First-principles data

orthorhombic K2NaInSb2 (Cmce, no. 64), temperature: 300, mass of: K, mass: 133.0 | Boltzmann equation in the hybrid HSE06, with K's mass set to 133 | off-diagonal share of the phonon thermal conductivity at 300 K in an HSE06 BTE calculation with the mass of one atomic species changed: 10.82 % | Γ_4ph/Γ_total of heat-carrying modes (300 K, BTE, HSE06, modified mass for one element): 11.7 % | phonon mean free path at 50% cumulative lattice thermal conductivity at 300 K (BTE, HSE06, one element's mass changed): 28.0 nm | κ_lat(300 K) along the a axis from the BTE with HSE06 force constants and mass substitution on one element: 1.09 W m-1 K-1 | HSE06 phonon thermal conductivity in the b direction at 300 K from Boltzmann transport theory with one element's mass artificially altered: 0.57 W m-1 K-1 | κ_lat,c (300 K, BTE, HSE06, mass substitution on one element): 1.15 W m-1 K-1
rhombohedral Sb2TeSe2 (R3m, no. 160) | r²SCAN+rVV10 | mass per unit volume: 6.05 g/cm³ | formation energy with respect to competing phases: 9 meV per atom | cohesive energy E_c: 2.93 eV per atom
CsCl-type CoBe | r2SCAN meta-GGA | atomic volume: 8.5 Å³/atom [expt.: volume 8.85 Å³/atom (diffraction)]
cubic Hf4BN3 (Pm-3m, no. 221) | the Boltzmann equation for a metal (r²SCAN, scaled by Ziman's formula, with PBEsol's spin-orbit correction) | electrical resistivity due to phonon scattering at 77 K in the Ziman approximation, using r2SCAN with any correction for spin-orbit interaction: 2.88 μΩ·cm
orthorhombic CsLaCdTe3 (Cmcm, no. 63) | G₀W₀@r²SCAN (with r²SCAN's spin-orbit coupling added) | calculated smallest direct gap from G0W0 with spin-orbit coupling: 2.63 eV | calculated ΔE_g (direct minus fundamental, SOC-corrected G0W0): 0.00 eV
monoclinic MgTi4O9 (C2/m, no. 12) | r2SCAN meta-GGA | atomic volume: 10.0 Å³/atom
monoclinic Li3Sn4Se8 (C2/m, no. 12) | r²SCAN+rVV10 | net magnetic moment μ: 0.00 Bohr magnetons per atom
orthorhombic neodymium scandate (Pnma, no. 62) | Boltzmann equation in the hybrid HSE06 | ratio of coherences' conductivity κ_C to total lattice thermal conductivity at 300 K (Boltzmann equation, HSE06): 8.34 % | ratio of κ_L along the most conductive direction to that along the least conductive at 300 K (Boltzmann transport, HSE06): 1.17 | lattice contribution to the thermal conductivity at 300 K, minimized over direction (Boltzmann equation, HSE06 hybrid functional): 4.69 W m-1 K-1 | HSE06 mean relative line width of the phonon modes at 300 K from the Peierls-Boltzmann equation: 2.60 % | κ_l,avg (HSE06, T = 300 K): 4.96 W m-1 K-1
Fe4O5 (Cmcm) | r²SCAN+U | K_0: 189 GPa [expt.: bulk modulus 190 GPa (single-crystal and powder X-ray diffraction in neon)]
tetragonal Cu2BeGeTe4 (I-4, no. 82) | HSE06 hybrid DFT | lattice contribution to the a-axis thermal conductivity at 300 K (HSE06 + BTE): 9.81 W m-1 K-1 | κ_ph,b (300 K, HSE06 BTE): 9.81 W m-1 K-1 | c-axis lattice thermal conductivity at 300 K from the Boltzmann transport equation with HSE06: 9.90 W m-1 K-1 | κ-weighted median phonon MFP (HSE06, BTE, 300 K): 152.2 nm | mean lattice contribution to the thermal conductivity at 300 K with all elements monoisotopic (Boltzmann equation, HSE06): 10.08 W m-1 K-1 | τ_4ph⁻¹/τ_tot⁻¹ for heat-carrying phonons at T = 300 K (HSE06, Boltzmann equation): 13.1 %
orthorhombic Tb2SeS2 (Pnma, no. 62), temperature: 300 | Boltzmann equation in r²SCAN | Tr(κ_L)/3 (r2SCAN, T = 300 K): 3.38 W m-1 K-1 | minimum over directions of the lattice thermal conductivity κ_l at 300 K from r2SCAN Boltzmann transport: 2.74 W m-1 K-1 | lattice thermal conductivity anisotropy ratio κ_max/κ_min at 300 K (BTE, r2SCAN): 1.63 | average relative linewidth ⟨Γ/ω⟩ at 300 K from the r2SCAN phonon Boltzmann equation: 1.48 % | coherence fraction κ_C/(κ_P + κ_C) at 300 K from r2SCAN BTE calculations: 5.51 %
tetragonal Li2PbGeS4 (I-42m, no. 121) | Meep, on r²SCAN+rVV10 with the gap of HSE06 | WGP ER (λ = 193 nm): 37.3 dB | 193 nm transmittance as a wire-grid polarizer: 26 %